Calculated properties

Compound, Space group, Case, experiment, Functional, Remark, Result
TaV2WO8, Cmm2, -, -, RPBE, not the ground state; doubtful: it includes the strain energy of another functional's geometry, energy of formation -2.3 eV/atom
InB3Sb4, "Pmm2, orthorhombic", -, -, PET-OMAD-S (machine-learned potential), -, shear modulus (Hill average) 47.21 GPa; Young's modulus (Hill average) 118.4 GPa; Poisson's ratio (Hill average) 0.254; Vickers hardness (empirical estimate) 7.129 GPa; longitudinal speed of sound in a polycrystal 4.785 km/s; transverse speed of sound in a polycrystal 2.750 km/s
SiGe, P3m1, -, "Si0.5Ge0.5 (diamond-type random alloy, Fd-3m): highest zone-centre phonon = 490 cm⁻¹ (film, 300 K, Raman scattering)", DFT (PBE), without LO-TO splitting, top optical phonon 462 cm-1
AlWMo2, P2/m, -, -, r2SCAN meta-GGA, -, lattice constant a 2.711 Å; lattice constant b 4.398 Å; lattice constant c 5.313 Å; density 10.77 g/cm³; mean distance to the nearest neighbour 2.668 Å; β of the conventional cell 101.5 °
In2AsSb, C222, -, -, DFT (PBE), -, density of states within about 0.2 eV of the Fermi level 0.416 states/eV per atom; mean Fermi velocity 9.609 10⁵ m/s
SrNiO2, "Pnma, orthorhombic", -, -, DFT (PBE), -, theoretical band gap 0.0 eV
3C-Ag, -, -, volume = 17.06 Å³/atom (diffraction), DFT (PBEsol), -, volume 17 Å³/atom
VSeTe, -, "nanosheet, -1% in-plane biaxial strain", -, DFT (PBE), -, mean distance to the nearest neighbour 2.567 Å; height between the outermost atoms 3.558 Å; shortest distance from V to its first shell of neighbours 2.496 Å; longest distance from V to its first shell of neighbours 2.708 Å